Calculations on HfZrGe2S2 (P4mm) with PET-MAD-S 1.6 (machine-learned potential) yield a second-order elastic constant C44 of 71.09 GPa and a Hill-averaged Poisson ratio of 0.249.
With PBEsol, we obtain for InGaSb2 (P3m1) (remark: doubtful) a second-order elastic constant C44 of 19.37 GPa, a Hill-averaged Poisson ratio of 0.278, an empirical Vickers hardness estimate of 3.622 GPa, an isotropic aggregate VP of 3.721 km/s, a polycrystalline shear wave velocity of 2.065 km/s and a Debye temperature (elastic) of 216.6 K.
With SevenNet-l3i5 (machine-learned potential), we obtain for TaSiC2 (P3m1) a second-order elastic constant C44 of 49.03 GPa, a Hill-averaged Poisson ratio of 0.346, an isotropic aggregate VP of 6.067 km/s, a polycrystalline shear wave velocity of 2.946 km/s and a Debye temperature (elastic) of 425.2 K.
With rigid-ion Morse (force field), we obtain for MgZnGe2O6 (R3) a second-order elastic constant C44 of 59.97 GPa, a Hill-averaged Poisson ratio of 0.295, an isotropic aggregate VP of 7.432 km/s, a polycrystalline shear wave velocity of 4.004 km/s and a Debye temperature (elastic) of 621.4 K.
Calculations on CeFeCoP2 (I-4m2) with PET-OMat-S (machine-learned potential) yield a second-order elastic constant C44 of 54.37 GPa, a Hill-averaged Poisson ratio of 0.286, an isotropic aggregate VP of 5.131 km/s, a polycrystalline shear wave velocity of 2.808 km/s and a Debye temperature (elastic) of 378.6 K.
Calculations on chalcopyrite CdSiAs2 (I-42d) with PET-MAD-S 1.6+D3(BJ) (machine-learned potential) yield a second-order elastic constant C44 of 46.53 GPa, a Hill-averaged Poisson ratio of 0.281, an isotropic aggregate VP of 4.690 km/s, a polycrystalline shear wave velocity of 2.587 km/s and a Debye temperature (elastic) of 299.3 K.
Calculations on LiO4I (I41/a) with MACE-MPA-0+D3(BJ) (machine-learned potential) (remark: doubtful: it relaxed to a cell whose proportions differ from the given one's by over 8%) yield a second-order elastic constant C44 of 16.86 GPa and a Hill-averaged Poisson ratio of 0.280.
With bond-order (force field), we obtain for Cd5Se4Te (I-4m2) a second-order elastic constant C44 of 24.22 GPa, a Hill-averaged Poisson ratio of 0.327, an isotropic aggregate VP of 3.604 km/s, a polycrystalline shear wave velocity of 1.827 km/s and a Debye temperature (elastic) of 199.0 K.
Calculations on MoCrC2 (P-3m1) with SevenNet-0 (machine-learned potential) yield a second-order elastic constant C44 of 110.6 GPa, a Hill-averaged Poisson ratio of 0.343, an isotropic aggregate VP of 7.165 km/s, a polycrystalline shear wave velocity of 3.507 km/s and a Debye temperature (elastic) of 550.1 K.
With PET-OMat-S (machine-learned potential), we obtain for Li2Mg3As2Se (P4/mmm) a second-order elastic constant C44 of 20.50 GPa.
Calculations on TiNbRu2 (P4/mmm) with PET-OMat-S (machine-learned potential) yield a second-order elastic constant C44 of 83.65 GPa.
With PET-OMat-S (machine-learned potential), we obtain for Al2PAs (R3m) a second-order elastic constant C44 of 37.81 GPa, a Hill-averaged Poisson ratio of 0.257, an empirical Vickers hardness estimate of 6.449 GPa, an isotropic aggregate VP of 6.605 km/s, a polycrystalline shear wave velocity of 3.777 km/s and a Debye temperature (elastic) of 444.8 K.
With SevenNet-0 (machine-learned potential), we obtain for ZrNb2Mn8Al (P3m1) a second-order elastic constant C44 of 25.54 GPa, a frequency of the highest optical mode at Γ in the computed cell of 278.3 cm⁻¹, a ΔE_mix vs. P3m1 Zr3Mn8Al and P3m1 Nb3Mn8Al of 9.473 meV per atom, a Hill-averaged Poisson ratio of 0.424, an isotropic aggregate VP of 5.321 km/s and a polycrystalline shear wave velocity of 1.934 km/s.
With PET-MAD-S 1.6 (machine-learned potential), we obtain for Cd8Se3STe4 (P3m1) a second-order elastic constant C44 of 10.28 GPa, a frequency of the highest optical mode at Γ in the computed cell of 250.3 cm⁻¹, a ΔE_mix vs. P3m1 Cd2STe and P3m1 Cd2SeTe of 0.106 meV per atom, a Hill-averaged Poisson ratio of 0.364, an isotropic aggregate VP of 3.284 km/s and a polycrystalline shear wave velocity of 1.517 km/s.
Calculations on CoAgAl (P3m1) with EAM (force field) yield a second-order elastic constant C44 of 41.13 GPa, a Hill-averaged Poisson ratio of 0.343, an isotropic aggregate VP of 5.209 km/s, a polycrystalline shear wave velocity of 2.544 km/s and a Debye temperature (elastic) of 345.5 K.
With MACE-MPA-0 (machine-learned potential), we obtain for TiCrN2 (P4/mmm) a second-order elastic constant C44 of 67.50 GPa.
With PBEsol, we obtain for Au2Pb (I41/amd) a second-order elastic constant C44 of 29.02 GPa, a Hill-averaged Poisson ratio of 0.396, an isotropic aggregate VP of 2.951 km/s, a polycrystalline shear wave velocity of 1.226 km/s and a Debye temperature (elastic) of 149.7 K. Experiment gives Au2Pb (low-temperature primitive orthorhombic, Pbcn) a Debye temperature of 133 K (calorimetric, low-temperature heat capacity).
Calculations on Cu2InAlO4 (P-3m1) with MACE-MPA-0 (machine-learned potential) yield a second-order elastic constant C44 of 23.81 GPa.
Calculations on HfZrTi2W8 (P3m1) with PET-MAD-S 1.6 (machine-learned potential) yield a second-order elastic constant C44 of 82.19 GPa.
Calculations on InGa4AsP4 (I-4) with GFN1-xTB (tight binding) yield a second-order elastic constant C44 of 45.91 GPa, a frequency of the highest optical mode at Γ in the computed cell of 346.9 cm⁻¹, a ΔE_mix vs. I-4 InGa4As5 and I-4 InGa4P5 of -14.05 meV per atom, a Hill-averaged Poisson ratio of 0.282, an empirical Vickers hardness estimate of 5.380 GPa and an isotropic aggregate VP of 5.255 km/s.
Calculations on GaAl2AsSb2 (P3m1) with PBE yield a second-order elastic constant C44 of 28.05 GPa.
Calculations on Mg2Zn2SnGe3O12 (R3) with rigid-ion Morse (force field) yield a second-order elastic constant C44 of 52.92 GPa, a frequency of the highest optical mode at Γ in the computed cell of 840.3 cm⁻¹, a ΔE_mix vs. R3 MgZnSn2O6 and R3 MgZnGe2O6 of 15.47 meV per atom, a Hill-averaged Poisson ratio of 0.305, an isotropic aggregate VP of 7.006 km/s and a polycrystalline shear wave velocity of 3.708 km/s.
With MACE-MPA-0+D3(BJ) (machine-learned potential), we obtain for SnZnSe2 (R3m) a second-order elastic constant C44 of 5.79 GPa and a Hill-averaged Poisson ratio of 0.321.
With r²SCAN, we obtain for Zn2SeS (P-4m2) a second-order elastic constant C44 of 44.99 GPa, a Hill-averaged Poisson ratio of 0.302, an isotropic aggregate VP of 4.919 km/s, a polycrystalline shear wave velocity of 2.621 km/s and a Debye temperature (elastic) of 315.5 K.
Calculations on BiSbSeTe2 (R3m) with PET-OMat-S+D3(BJ) (machine-learned potential) yield a second-order elastic constant C44 of 31.37 GPa and a Hill-averaged Poisson ratio of 0.284.
Calculations on Co6MoSi6 (P6/mmm) with PET-OMat-S (machine-learned potential) yield a second-order elastic constant C44 of 133.1 GPa.
With PET-MAD-S 1.6 (machine-learned potential), we obtain for Pb6SnS7 (R-3m) a second-order elastic constant C44 of 42.11 GPa and a Hill-averaged Poisson ratio of 0.289.
Calculations on hexagonal diamond (C) with Tersoff (force field) yield a second-order elastic constant C44 of 534.8 GPa, a Hill-averaged Poisson ratio of 0.051, an isotropic aggregate VP of 18.54 km/s, a polycrystalline shear wave velocity of 12.75 km/s and a Debye temperature (elastic) of 2318 K. Measurements on C (diamond, Fd-3m) find a Poisson's ratio of 0.07 (298 K), a longitudinal speed of sound of 18.5 km/s (natural diamond), a transverse speed of sound of 12.3 km/s (derived from measured elastic constants) and a Debye temperature of 1860 K.
Calculations on Y2O3 (R-3c) with PBEsol yield a second-order elastic constant C44 of 65.58 GPa, a Hill-averaged Poisson ratio of 0.308, an isotropic aggregate VP of 6.663 km/s, a polycrystalline shear wave velocity of 3.509 km/s and a Debye temperature (elastic) of 481.5 K. In experiments on Y2O3 (Ia-3), the Poisson's ratio is 0.296 (ceramic, dynamic elastic sphere resonance), the longitudinal speed of sound is 6.88 km/s (at room temperature, by a pulse-echo method, on a polycrystal) and the transverse speed of sound is 3.67 km/s (polycrystal, 99.99% dense, ultrasonic pulse-echo). In experiments on Y2O3 (cubic, Ia-3), the Debye temperature is 465 K (single crystal).
Calculations on TiSiC2 (R3m) with PET-MAD-S 1.6 (machine-learned potential) yield a second-order elastic constant C44 of 65.44 GPa, a Hill-averaged Poisson ratio of 0.271, an isotropic aggregate VP of 9.370 km/s, a polycrystalline shear wave velocity of 5.254 km/s and a Debye temperature (elastic) of 767.5 K.
With SevenNet-l3i5 (machine-learned potential), we obtain for FeIrCo12 (R-3) a second-order elastic constant C44 of 68.43 GPa, a frequency of the highest optical mode at Γ in the computed cell of 282.8 cm⁻¹, a ΔE_mix vs. R-3 IrCo6 and R-3 FeCo6 of 28.71 meV per atom, a Hill-averaged Poisson ratio of 0.259, an isotropic aggregate VP of 4.938 km/s and a polycrystalline shear wave velocity of 2.817 km/s.
Calculations on Sn5Ge3Si2 (R3m) with PET-OMat-S (machine-learned potential) yield a second-order elastic constant C44 of 23.74 GPa, a Hill-averaged Poisson ratio of 0.263 and an empirical Vickers hardness estimate of 3.910 GPa.